At the r2SCAN+rVV10 level, orthorhombic CuGeO$_3$ (Pmma, No. 51) shows a highest spin magnetic moment among all atomic sites of 0.688 Bohr magnetons.
According to r²SCAN, monoclinic Ba$_2$VO$_4$ (P2$_1$/c, No. 14) has an E$_{form}$ of -2.99 eV per atom.
According to HSE, Ge substituting for Be in BeO (P42/mnm) (1 in 16) has a calculated largest gap near E$_F$ of 4.612 eV and a calculated occupied-unoccupied gap of 4.612 eV. Measurements on undoped BeO (P63mc) find a band gap of 10.4 eV.
According to SOGGA11, tetragonal CoIrPt$_2$Si$_2$ (P-4m2, No. 115) has a V/N of 14.0 A^3/atom.
According to r²SCAN, palladium replacing zinc in cubic ZnO$_2$ (Pa-3, No. 205) (1/16 substitution) has a calculated largest gap near E$_F$ of 1.579 eV and a calculated occupied-unoccupied gap of 1.579 eV. Measurements on ZnO2 (Pa-3) find a band gap of 4.5 eV (nanostructure, optical measurement).
According to HSE, Ni substituting for Al in chalcopyrite CuAlS2 (I-42d) (1 in 8) (remark: doubtful: the run may have ended in a false, metastable or unconverged electronic or spin state) has a calculated largest gap near E$_F$ of 1.549 eV, a calculated occupied-unoccupied gap of 0.000 eV, a total magnetization of the cell of 1 Bohr magnetons and a highest spin magnetic moment among all atomic sites of 1.044 Bohr magnetons. When undoped CuAlS2 (chalcopyrite, I-42d) is measured, the band gap is 3.49 eV (300 K, direct, electroreflectance).
At the GGA-PBEsol level, BaPtAuAsSb (P4/nmm) shows a D(E) averaged from about 0.4 eV below to about 0.4 eV above E$_F$ of 0.330 states/eV per atom.
At the r²SCAN level, the (110) surface of Rh2NiGe (Fm-3m) (4.2 Å film) (remark: doubtful) shows a near-E$_F$ spin polarization of -50.26 %.
At the HSE level, Sn substituting for As (site 1 of 2) in In3Ga3P4As2 (P1) (1 in 6) shows a calculated occupied-unoccupied gap of 0.000 eV.
According to HSE, a neutral aluminum self-interstitial in rhombohedral Zn$_{13}$Al$_2$ (R-3m, No. 166) (supercell of 30 atoms) has a D(E) averaged from about 0.4 eV below to about 0.4 eV above E$_F$ of 0.198 states/eV per atom.
According to HSE12s, a two-dimensional crystal of monoclinic PdGeSe$_4$ (P2/m, No. 10) (2 monolayers) has an EA of 5.48 eV.
According to r²SCAN, a neutral H interstitial in Ca2RhPt3 (R-3m) (24-atom cell) has a largest displacement magnitude among host-lattice atoms of 0.099 Å.
At the r2SCAN+rVV10 level, sulfur replacing germanium in rhombohedral GeAs$_2$Te$_4$ (R-3m, No. 166) (1/4 substitution) shows an energy of substitution of 1.04 eV.
According to MACE-MPA-0 (machine-learned potential), the (001) facet of cubic WPt$_{12}$ (Im-3, No. 204) (7.4 Å thick film) has a surface energy σ of 1.86 J m-2.
According to rVV10, HfSe3 (P21/m) (remark: doubtful: the gap is so narrow that the bands may be crossed or inverted) has a calculated electronic band gap of 0.09 eV. In experiments on it, the band gap is 1.02 eV.
At the GGA-PBEsol level, a neutral hafnium-on-zirconium antisite in tetragonal HfZrIr$_4$Zn$_2$ (P4/mmm, No. 123) (supercell of 32 atoms) (remark: doubtful) shows a D(E) averaged from about 0.4 eV below to about 0.4 eV above E$_F$ of 0.197 states/eV per atom.